DFT results

[PET-OMAD-S (machine-learned potential)] cubic ordered Ba0.5Sr0.5 [Pm-3m, no. 221]: atomic volume = 55.4 Å3/atom
[rVV10] 2H-TaSe2 [P63/mmc], +0.8% uniaxial strain along [1-100]: atomic volume = 23.2 Å3/atom [lab value: unstrained TaSe2 (P63/mmc): volume = 21.58 Å³/atom (diffraction)]
[LDA] monoclinic ZnIn2Cl4 [C2/m, no. 12]: atomic volume = 22.5 Å3/atom
[PET-OMat-S (machine-learned potential)] monoclinic CsCu3S2 [C2/m, no. 12]: atomic volume = 19.8 Å3/atom
[PBEsol] rhombohedral ZnIn2SnO6 [R-3, no. 148]: atomic volume = 12.4 Å3/atom
[r2SCAN] Co8Si3Ge [Pm-3m] (remark: doubtful): atomic volume = 12.2 Å3/atom
[HISS+SOC] hexagonal ZrPtGa [P6_3/mmc, no. 194]: atomic volume = 17.0 Å3/atom
[r2SCAN+D3(BJ)] monoclinic Na2YBiO4 [P2/m, no. 10]: atomic volume = 14.1 Å3/atom
[r2SCAN+rVV10+SOC] monoclinic SnPtS2Te2 [P2/m, no. 10]: atomic volume = 25.9 Å3/atom
[PET-MAD-S 1.6 (machine-learned potential)] tetragonal ordered InAs0.2Sb0.8 [I-4m2, no. 119]: atomic volume = 33.6 Å3/atom
[r2SCAN] MgPb4Se5 [C2/m]: atomic volume = 27.8 Å3/atom
[PBEsol] rhombohedral Al2B5N6P [R3m, no. 160], ε_biax = -1.5% in the (0001) plane: atomic volume = 7.7 Å3/atom